Calculated properties

When orthorhombic KInHf₂Se₆ in Amm2, orthorhombic (at 4 gigapascals) is calculated with PET-OMat-S (machine-learned potential), the volume is 27.2 Å³ per atom.

When trigonal MgIn₂HfO₆ in P3̄m1, trigonal (uniaxially strained by +2.25% along [112̄0]) is calculated with DFT (r2SCAN), the lattice constant a is 3.479 Å, the lattice constant c is 11.99 Å, the density is 6.880 g/cm³, the mean distance to the nearest neighbour is 2.082 Å, the shortest distance from Mg to its first shell of neighbours is 2.203 Å and the longest distance from Mg to its first shell of neighbours is 2.276 Å.

When orthorhombic ordered Si₀.₅Ge₀.₅ in Ama2, orthorhombic (uniaxially strained by -1.6% along [100]) is calculated with Tersoff (force field) (remark: without LO-TO splitting), the top optical phonon is 508 cm⁻¹. Experimentally, Si0.5Ge0.5 (diamond-type random alloy, Fd-3m) has a highest zone-centre phonon of 490 cm⁻¹ (film, 300 K, Raman scattering).

When monoclinic ordered Ta₀.₅Nb₀.₅Sb in Cm, monoclinic is calculated with DFT (PBEsol) (remark: without LO-TO splitting), the top optical phonon is 240 cm⁻¹.

We ran DFT (LDA) on hexagonal RuMo in P6̄m2, hexagonal (constrained to the RuIr lattice) and found that its density of states within about 0.2 eV of the Fermi level is 0.874 states/eV per atom, its mean Fermi velocity is 5.332 10⁵ m/s, its Drude plasma energy (mean over directions) is 7.754 eV, its Drude plasma energy (in the basal plane) is 8.073 eV, its Drude plasma energy (along c) is 7.071 eV and its resistivity times mean free path, ρλ (mean over directions) is 5.415 10⁻¹⁶ Ω m².

We ran DFT (PBEsol) on orthorhombic ordered Ba₀.₇₅Sr₀.₂₅Si₂ in Cmmm, orthorhombic (-0.8% (001) biaxial strain) and found that its computed band gap is 0.00 eV.

We ran SevenNet-l3i5 (machine-learned potential) on orthorhombic FeCo₃ in Pmm2, orthorhombic (-1% (010) biaxial strain) and found that its energy relative to the unstrained cell is 1.715 meV/atom and its mean in-plane stress, positive in tension is -2.470 GPa.

When monoclinic Ti₃NbNi₂Al₆ in P2/m, monoclinic is calculated with PET-OMat-S (machine-learned potential) (remark: without LO-TO splitting), the top optical phonon is 369 cm⁻¹.

We ran DFT (LDA) on monoclinic Ta₅MoC₆ in C2/m, monoclinic (at 10 gigapascals) and found that its volume is 10.4 Å³ per atom.

When tetragonal Li₂InCl₅ in I4/m, tetragonal is calculated with HSE06@PBE, the computed band gap is 4.06 eV.

We ran DFT (PBEsol) on orthorhombic GaAl₂N₃ in Cmc2₁, orthorhombic and found that its longest distance from Ga to its first shell of neighbours is 1.958 Å.

We ran DFT (PBEsol) on BaSrHfZrO6 in F-43m and found that its lattice constant a is 8.293 Å, its density is 6.879 g/cm³ and its mean distance to the nearest neighbour is 2.241 Å.

We ran DFT (PBEsol) on orthorhombic ordered Hf₀.₅Zr₀.₅Si₂ in Pmma, orthorhombic (+1% (010) biaxial strain) and found that its density of states within about 0.4 eV of the Fermi level is 0.253 states/eV per atom.

We ran DFT (LDA) on ScCu2InO4 in C2/m (-3% biaxial strain in the (001) plane, other dimensions held) and found that its mean electron mass is 0.50 electron masses.

When cubic FeCoNi₂ in Fm3̄m, cubic is calculated with DFT (PBE), the net moment is 1.42 μB per atom.

We ran DFT (PBEsol) on hexagonal LaMn₂Li₃ in P6/mmm, hexagonal (uniaxially strained by -2.4% along [11̄00]) and found that its mean transverse strain is 0.672 %.

When Li2BaTa2O7 in I4/mmm is calculated with DFT (PBEsol), the hole mass (harmonic mean over directions) is 1.414 m_e.

When trigonal Co₂Cu in P3̄m1, trigonal is calculated with DFT (PBE), the density is 8.923 g/cm³, the mean distance to the nearest neighbour is 2.449 Å, the lattice constant a is 2.505 Å, the lattice constant c is 6.214 Å and the mean distance from the Co site to its 12 nearest neighbours is 2.502 Å.

We ran PW91 on AuIn in P4/mmm and found that its computed band gap is 0.00 eV. As measured, AuIn (phase not stated) has a band gap of 0 eV (a metal, no gap).

We ran DFT (PBE) on tetragonal Ru₂Cu in I4/mcm, tetragonal and found that its density of states within about 0.2 eV of the Fermi level is 1.160 states/eV per atom.

We ran PBE+D3(BJ) on trigonal In₄TeSe₂S in P3m1, trigonal and found that its energy of formation is -0.44 eV per atom.

When tetragonal Li₄WO₄ in I4/m, tetragonal is calculated with DFT (r2SCAN) (remark: doubtful: it includes the strain energy of another functional's geometry), the energy of formation is -2.05 eV per atom.

When hexagonal MoNbSe₄ in P6̄m2, hexagonal is calculated with vdW-DF-cx, the density of states within about 0.2 eV of the Fermi level is 0.469 states/eV per atom.

When hexagonal ReWS₄ in P6̄m2, hexagonal (constrained to the TaWS₄ lattice) is calculated with PBE+D3(BJ), the net moment is 0.08 μB per atom.

We ran PBE+D3(BJ) on rhombohedral ordered GaP₀.₈₇₅As₀.₁₂₅ in R3, rhombohedral (under biaxial strain of +2% in the (0001) plane, other dimensions fixed) (remark: doubtful: the gap is so narrow that the bands may be crossed or inverted) and found that its computed smallest direct gap is 0.121 eV.

When rhombohedral ZrNb₅N₆ in R32, rhombohedral (at 1.5 gigapascals) is calculated with DFT (PBEsol), the volume is 10.6 Å³ per atom.

We ran DFT (r2SCAN) on tetragonal LiTaO₃ (lithium metatantalate) in P4/mbm, tetragonal and found that its mean electron mass is 0.47 electron masses.

We ran DFT (LDA) on monoclinic CuScI₃Br in Cm, monoclinic and found that its energy of formation is -1.31 eV per atom.

When a sheet of GeBiInTe4 (+0.5% biaxial strain in its plane) is calculated with SevenNet-l3i5 (machine-learned potential), the energy relative to the unstrained cell is 0.294 meV/atom and the mean in-plane stress, positive in tension is 0.402 N/m.

We ran DFT (PBEsol) on tetragonal Sr₂TiSnO₆ in P4/mmm, tetragonal (remark: doubtful) and found that its mean electron mass is 1.76 electron masses.

When orthorhombic Fe₄ZnB₄Si in Cmmm, orthorhombic (magnetic moments reversed on every other (001) plane) is calculated with PW91, the density of states within about 0.2 eV of the Fermi level is 0.492 states/eV per atom and the largest spin moment on one atom is 0.936 μB.

We ran DFT (LDA) on La2AuCoSb4 in P-4m2 (+1.5% biaxial strain in the (001) plane, other dimensions held) and found that its density of states within about 0.2 eV of the Fermi level is 0.768 states/eV per atom, its spin polarisation near the Fermi level is -41.81 %, its largest spin moment on one atom is 1.238 μB and its mean in-plane stress, positive in tension is 2.538 GPa.